Simulation summary

1. CeRhIn<sub>5</sub> (P4/mmm, No. 123): DFT-LDA bulk modulus K 89 GPa; vs measured: bulk modulus 78.2 GPa (tetragonal HoCoGa5 type, powder, 10 K, high-pressure x-ray diffraction)
2. γ-Ge<sub>3</sub>N<sub>4</sub> (Fd-3m, No. 227): SCAN bulk modulus K 241 GPa; vs measured: bulk modulus 322 GPa (laser ultrasonics)
3. hexagonal HfB<sub>2</sub>: optB88-vdW bulk modulus K 252 GPa; vs measured: bulk modulus 222 GPa
4. HoMnO<sub>3</sub> (P6<sub>3</sub>cm, No. 185): r2SCAN0 bulk modulus K 186 GPa
5. zinc-blende BN: PET-OMat, Reuss's bound at 300 K, on a structure that the potential relaxed and DFT didn't bulk modulus K 356 GPa; vs measured: bulk modulus 400 GPa (cubic)
6. 3C-SiC (F-43m): vdW-DF2 bulk modulus K 192 GPa; vs measured: bulk modulus 224 GPa (β (cubic))
7. PbFCl-type SrClF: DFT-LDA bulk modulus K 64 GPa; vs measured: bulk modulus 61 GPa
8. nantokite (CuCl): vdW-DF2 bulk modulus K 40 GPa; vs measured: bulk modulus 39.3 GPa (sphalerite)
9. rock-salt TiN (Fm-3m, No. 225): AM05 bulk modulus K 301 GPa; vs measured: bulk modulus 318 GPa (rock-salt)
10. α-Sn (Fd-3m, No. 227): HSE06+D3 bulk modulus K 49 GPa; vs measured: bulk modulus 42.6 GPa (α (diamond cubic))
11. Cr<sub>2</sub>GaC (P6<sub>3</sub>/mmc, No. 194): r2SCAN+D3 bulk modulus K 148 GPa; vs measured: bulk modulus 188 GPa (MAX phase)
12. HoVO<sub>4</sub> (I4<sub>1</sub>/amd, No. 141): HSEsol bulk modulus K 154 GPa; vs measured: bulk modulus 143 GPa (powder, high-pressure X-ray diffraction in argon)
13. rutile GeO2 (P42/mnm): revPBE+D3, Reuss's bound, as under hydrostatic pressure bulk modulus K 210 GPa; vs measured: bulk modulus 250 GPa (rutile type)
14. chalcopyrite ZnGeP2 (I-42d): PET-OMat, Reuss's bound at 300 K, on a structure that the potential relaxed and DFT didn't bulk modulus K 72 GPa; vs measured: bulk modulus 79 GPa (energy-dispersive x-ray diffraction in a diamond anvil cell)
15. rock-salt CaO: PET-OMAD, Reuss's bound at 300 K, on a structure that the potential relaxed and DFT didn't bulk modulus K 105 GPa; vs measured: bulk modulus 112.5 GPa (rock salt, 298 K, adiabatic, from single-crystal elastic constants, ultrasonic pulse)
16. YCrO4 (I41/amd): BEEF-vdW bulk modulus K 119 GPa; vs measured: bulk modulus 136 GPa (zircon, powder, 300 K, high-pressure XRD)
17. huanzalaite (MgWO<sub>4</sub>): revTPSS bulk modulus K 142 GPa; vs measured: bulk modulus 144 GPa (single crystal, high-pressure single-crystal diffraction of Macavei and Schulz)
18. zinc-blende BP: GGA-PBE bulk modulus K 162 GPa; vs measured: bulk modulus 165 GPa (cubic)
19. Ta<sub>4</sub>AlC<sub>3</sub> MAX phase: PBE+D3 bulk modulus K 250 GPa; vs measured: bulk modulus 260 GPa
20. L12 ZrRh<sub>3</sub>: r2SCAN+rVV10 bulk modulus K 238 GPa
21. eitelite Na<sub>2</sub>Mg(CO<sub>3</sub>)<sub>2</sub>: HSEsol, Reuss's bound, as under hydrostatic pressure bulk modulus K 71 GPa; vs measured: bulk modulus 68.6 GPa (single crystal, synchrotron single-crystal XRD in a diamond-anvil cell)
22. rock-salt TaC: revTPSS bulk modulus K 341 GPa; vs measured: bulk modulus 330 GPa (298 K, isothermal)
23. Ni2Si (Pnma): r²SCAN bulk modulus K 214 GPa; vs measured: bulk modulus 147 GPa (Pbnm, third-order Birch-Murnaghan fit to 75 GPa, X-ray diffraction)
24. RbTi<sub>2</sub>(PO<sub>4</sub>)<sub>3</sub> (R-3c, No. 167): PBE+D3 bulk modulus K 116 GPa; vs measured: bulk modulus 104 GPa (R-3c, single crystal, high-pressure single-crystal XRD)